First-principles data

formula  space group  system  theory  remark  result  experiment
Ge1 Sb1 V1  -  (100)-oriented slab, ≈7-Å-thick layer with the outermost V substituted by Ta, indices in the ordered crystal's lattice basis  HSE  -  work function 4.30 eV  -
monoclinic Ag2 Ba2 Cu2 S1 Se3  Cm  -  r²SCAN  doubtful: the cell and its end members may not have kept one structure  energy relative to the composition-weighted average of BaAgCuSe2 and BaAgCuS2 in their Cmme forms -0.606 meV atom⁻¹  -
orthorhombic As3 Fe2 Ti4  Amm2  -  r²SCAN  -  longitudinal acoustic velocity (polycrystalline average) 6.189 km/s; v_t (polycrystal) 3.484 km/s; θ_D^el 471.8 K  -
Pt7Cu5  C2  Au substituting for Pt (site 3 of 5), 1 in 21  GGA-PBEsol  -  ΔE_sub 0.26 eV  -
tetragonal In3 Zr2  P4/m  -  AM05  -  near-Fermi-level density of states (DOS, window half-width ≈ 0.4 eV) 0.510 states/eV per atom  -
MnGe2  I4/mcm  Co substituting for Mn, 1 in 8  DFT-LDA  doubtful: it includes the strain energy of another functional's geometry  ΔE_sub 0.32 eV  -
hexagonal Co3 Fe1 Ni3  P6_3/m  -  HSE  doubtful: it includes the strain energy of another functional's geometry  E_form -0.12 eV atom⁻¹  -
ZrNb3Al2C2  P3m1  N substituting for C (next to 3 Nb and 3 Zr), 1 in 8  r²SCAN  -  lattice parameter along the a axis 3.141 Å; length of lattice vector c 14.13 Å; doped-site bond distance d_avg, averaged over the 6 nearest neighbours 2.218 Å; volume change per atom -0.514 %  -
BaGa4O7  Pmn21  Zn substituting for Ga (site 2 of 2), 1 in 16  mBEEF  -  net spin magnetization integrated over the cell 1.001 Bohr magnetons; maximum local spin moment 0.313 Bohr magnetons  -
SrWO4  P2/c  -  GGA-PBEsol  -  E_form -2.66 eV atom⁻¹  SrWO4 (I41/a): formation enthalpy = -1639 kJ/mol (298 K, Barin's thermochemical tables)
cubic Co1 Mo6 Rh1  Pm-3  -  SevenNet-0 (machine-learned potential)  -  G_VRH 67.18 GPa; modulus of elasticity (Hill average) 186.4 GPa; ω_max(Γ) of the simulation cell 241.0 cm-1; energy relative to the composition-weighted average of Mo3Rh and Mo3Co in their Pm-3n forms 19.61 meV atom⁻¹; Poisson's ratio (Hill) 0.387; longitudinal acoustic velocity (polycrystalline average) 6.020 km/s  -
orthorhombic Pb4 S5 Se2 Sn4 Te1  Immm  -  r²SCAN  -  average nearest-neighbor distance around S (CN = 6) 3.005 Å  -